Simulation summary

With vdW-DF2, we obtain for Ti2RhSi2 [C2/m, monoclinic] a volume of 15.8 Å³ per atom.
Calculations on Si3GeO8 [P21212] with DFT-HSE06 yield a volume of 15.3 Å³ per atom.
Calculations on MgCuAs [P3m1, trigonal] with DFT-PBEsol yield a volume of 17.4 Å³ per atom. Experimentally, MgCuAs (P4/nmm) has a volume of 16.31 Å³/atom (diffraction).
Calculations on Mn2As2O7 [C2/m] with MACE-MPA-0 (machine-learned potential) (remark: not the ground state) yield a volume of 13.3 Å³ per atom. Experimentally, Mn2As2O7 (C2/m) has a volume of 12.57 Å³/atom (295 K, diffraction).
Calculations on U4Sb4BiAs3 [I-42m, tetragonal] with DFT-PBEsol yield a volume of 24.0 Å³ per atom.
With DFT-r2SCAN, we obtain for ZrTa2MoSiGe [C2, monoclinic] a volume of 16.7 Å³ per atom.
With DFT-r2SCAN, we obtain for RaBiO2I [Cmcm] a volume of 27.0 Å³ per atom.
Calculations on AgCuAl2Se4 [Amm2, orthorhombic] with DFT-r2SCAN yield a volume of 23.1 Å³ per atom.
With PET-OMat-S (machine-learned potential), we obtain for Ga6PAs5 [C2, monoclinic] a volume of 23.3 Å³ per atom.
With DFT-PBEsol, we obtain for TbPo [Fm-3m, cubic] a volume of 31.7 Å³ per atom. In experiments on it, the volume is 30.58 Å³/atom (diffraction).
With MS1, we obtain for strontium titanate (SrTiO3) [Amm2, orthorhombic] (remark: doubtful) a volume of 12.1 Å³ per atom. Experimentally, SrTiO3 (Pm-3m) has a volume of 11.91 Å³/atom (diffraction).
With vdW-DF2, we obtain for AuZn2Ga [P4/mmm, tetragonal] (remark: doubtful: it relaxed to a cell whose proportions differ from the given one's by over 8%) a volume of 20.7 Å³ per atom.
Calculations on LaRu2Al2B [P4/mmm, tetragonal] with DFT-PBEsol yield a volume of 16.4 Å³ per atom. Experimentally, it has a volume of 16.73 Å³/atom (295 K, diffraction).
With DFT-r2SCAN, we obtain for MgZn4Cd3S2Se2Te4 [P1, triclinic] a volume of 27.3 Å³ per atom.
With r²SCAN+D3(BJ), we obtain for ScSbSe2Te [Cm, monoclinic] a volume of 27.5 Å³ per atom.
With MACE-MPA-0 (machine-learned potential), we obtain for HfTiGe [P-62m, hexagonal] a volume of 17.6 Å³ per atom.
Calculations on V3CrPt12 [Im-3m, cubic] with DFT-r2SCAN yield a volume of 14.8 Å³ per atom.
Calculations on La2ZnVO6 [R-3, rhombohedral] with PET-OMat-S (machine-learned potential) yield a volume of 12.5 Å³ per atom.
With DFT-r2SCAN, we obtain for W5TaMo3 [Imm2, orthorhombic] a volume of 16.1 Å³ per atom.
Calculations on In3AlP2As2 [Cmm2, orthorhombic] with DFT (LDA) yield a volume of 24.8 Å³ per atom.
Calculations on Bi2Te2S [C2/m] with SevenNet-l3i5+D3(BJ) (machine-learned potential) yield a volume of 30.4 Å³ per atom. Measurements on Bi2Te2S (R-3m) find a volume of 32.48 Å³/atom (diffraction).
With DFT-r2SCAN, we obtain for LaY3Si4 [Amm2, orthorhombic] a volume of 22.8 Å³ per atom.
With DFT-r2SCAN, we obtain for TiTa4Mo5 [P4/mmm, tetragonal] a volume of 16.5 Å³ per atom.
With r²SCAN+rVV10, we obtain for FeNiTe [P-3m1, trigonal] a volume of 17.8 Å³ per atom.